Simulation summary

Compound & experiment & Method & Mean atomic volume [Å³ per atom] \\
\hline
B1 LiCl & volume = 17.00 Å³/atom (diffraction) & MACE-MPA-0 (machine-learned potential) & 17.4 \\